Simulation summary

| formula | symmetry | system | experimental value | method | result |
|---|---|---|---|---|---|
| Hf3 S8 Ti1 | - | 2D form, under an in-plane biaxial strain of -3% | - | HSE06 | calculated lowest direct bandgap 1.240 eV; strain energy 22.96 meV per atom; mean normal membrane stress (tension positive) -3.501 N/m |
| zinc selenide (ZnSe) | P6₃mc | uniaxially strained by -2.4% along [112̄0], zero transverse strain | unstrained ZnSe (zincblende, F-43m): band gap 2.7 eV (298 K) | HISS | calculated lowest direct bandgap 2.972 eV |
| Mo1 S1 Se3 W1 | P2₁/m | at 1 gigapascals | - | HSE06@PBE | calculated lowest direct bandgap 1.663 eV |
| F14 In2 Sb1 Sc3 | Imm2 | at 5 gigapascals | - | sX-LDA | calculated lowest direct bandgap 4.386 eV |
| Br6 Mg1 Sb1 Tl1 | P312 | at 2 gigapascals | - | WC | calculated lowest direct bandgap 2.675 eV |
| monoclinic AgCNS | - | [100] axis strained uniaxially by -1.5% | - | GW (G0W0 from r²SCAN) | calculated lowest direct bandgap 4.148 eV |
| pyrite-type GeN₂ | - | [111] axis strained uniaxially by -3% | - | evGW@r²SCAN | calculated lowest direct bandgap 5.215 eV; median of the optical transition energies 10.83 eV |
| Cd2 Mg1 S1 Se2 | P3m1 | - | - | r²SCAN0 | calculated lowest direct bandgap 2.828 eV |
| cubic tin dioxide | Pa3̄ | +3.38% shear deformation between [110] and [001] | unstrained SnO2 (P42/mnm): band gap 3.6 eV (bulk) | QSGW | calculated lowest direct bandgap 3.532 eV |
| Cs2NaInBr6 | Fm-3m | - | - | WC | calculated lowest direct bandgap 1.869 eV |
| At6 Rb2 Te1 | I4/m | - | - | DD-RSH-CAM | calculated lowest direct bandgap 2.207 eV |
| alpha-molybdenum(VI) oxide | Pnma | biaxial ε_∥ = +0.8%, (100) plane | MoO3 (orthorhombic alpha-MoO3, Pnma): smallest direct gap 3.2 eV (nanostructure, diffuse reflectance spectroscopy) | DSH | calculated lowest direct bandgap 5.029 eV |
| C₃H₅AuClN | P2₁/m | at 0.5 gigapascals | - | HLE17 | calculated lowest direct bandgap 4.264 eV |
| Al3 In3 S4 Se2 | P1 | - | - | evGW0@r²SCAN | calculated lowest direct bandgap 0.955 eV |
| CuGaCl3Br | P1 | - | - | DD-PBE0 | calculated lowest direct bandgap 4.796 eV |
| C₃H₉Br₂IS | C2/c | - | - | PBEsol0 | calculated lowest direct bandgap 4.093 eV |
| C6H12N2S4 | P-1 | - | - | PBEsol+D3(BJ) | calculated lowest direct bandgap 0.455 eV |
| Pt8 S7 Se1 | P1 | [010] axis strained uniaxially by -1.6% | - | HSE06 | calculated lowest direct bandgap 1.217 eV; strain energy 2.483 meV per atom; uniaxial stress (tension positive) -2.372 GPa |
| BaCuPTe4 | I-4 | - | - | LAK | calculated lowest direct bandgap 0.970 eV |
| Cl6 Mg1 Zn2 | C2/m | - | - | TASK | calculated lowest direct bandgap 6.403 eV |
| Cl6 Cs1 Hg1 Tl1 | P312 | [112̄0] axis strained uniaxially by +3% | - | HSE06 | calculated lowest direct bandgap 3.299 eV; strain energy 0.527 meV per atom; uniaxial stress (tension positive) 0.193 GPa |
| Cu1 Ga2 Na1 Te4 | I4̄2m | - | - | HSE06 | calculated lowest direct bandgap 0.713 eV |
| Ca2PtNiO6 | R-3 | - | - | OFR2 | calculated lowest direct bandgap 0.413 eV |
| Ru4Si3Ge | R3 | -1.2% uniaxial strain along [1-100] | - | r²SCANh | calculated lowest direct bandgap 0.730 eV |